First-principles data

Q: What does TPSS give for Sn2GePb in P-6m2?
A: The calculated band gap is 0.0 eV.

Task: estimate the GGA-PBEsol result for VAgZn6 in P4/mmm.
Answer: cell volume per atom 14 Å³/atom

Task: estimate the r²SCAN result for wurtzite indium antimonide (at 1 GPa).
Answer: cell volume per atom 34 Å³/atom
Measurements on InSb (F-43m) at ambient pressure find a volume of 33.98 Å³/atom (diffraction).

Task: estimate the GGA-PBEsol result for IrPtCo₆Si₄ in Pm (-1% biaxial strain in the (001) plane).
Answer: cell volume per atom 11 Å³/atom

Q: What does r²SCAN+D3(BJ) give for TiS₂ (titanium disulfide) in P4₂/nmc?
A: The calculated band gap is 1.3 eV.
In the lab, TiS2 (P-3m1) shows a band gap of 0.3 eV (give or take 0.1, an indirect gap, at an unstated temperature, by angle-resolved photoemission, on a nearly stoichiometric sample).

Task: estimate the rVV10 result for hexagonal graphite (carbon) (+3% shear strain between [11-20] and [0001]).
Answer: calculated band gap 0.0 eV
As measured, unstrained C (graphite, P63/mmc) has a band gap of 0.0 eV (0 K).

Q: What does HSE06 give for MgGaAlSe3Te in P1?
A: The cell volume per atom is 27 Å³/atom.

Task: estimate the HISS result for C₆H₅BrN₂ in P1̄ (remark: doubtful).
Answer: effective mass of electrons 6.68 m₀

Q: What does PET-OMat-S (machine-learned potential) give for PtAu₅ in C2/m?
A: The cell volume per atom is 17 Å³/atom.

Task: estimate the r²SCAN result for FeCo₂Ni₅ in Cmmm.
Answer: ΔE_f 0.0 eV per atom

Q: What does PET-MAD-S 1.6+D3(BJ) (machine-learned potential) give for Ca₂Al₂S₅ in P3̄m1 (remark: without LO-TO splitting)?
A: The highest-frequency Γ mode without LO–TO splitting is 593 cm^-1.

Q: What does GGA-PBEsol give for BiNbO₄ (bismuth niobate) in Cmc2₁ (-0.75% biaxial strain in the (001) plane)?
A: The calculated band gap is 2.3 eV.
In the lab, unstrained BiNbO4 (phase not stated) shows a band gap of 2.6 eV.

Task: estimate the r²SCAN+D3(BJ) result for VS₃ in P1̄.
Answer: maximum spin magnetic moment on a single atom 1.124 μB

Q: What does HSE06 give for Cd₅ZnS₂Te₄ in Cm?
A: The shortest Zn nearest-neighbour distance is 2.359 Å and the distance from Zn to its farthest first-shell neighbor is 2.359 Å.

Task: estimate the r²SCAN result for MgSc₂HfO₆ in R3̄.
Answer: compression modulus 130 GPa

Q: What does BEEF-vdW give for Al₆PSb₅ in Pmmm (at 3 GPa)?
A: The electronic density of states near the Fermi level (within about 0.4 eV) is 0.479 states/eV per atom.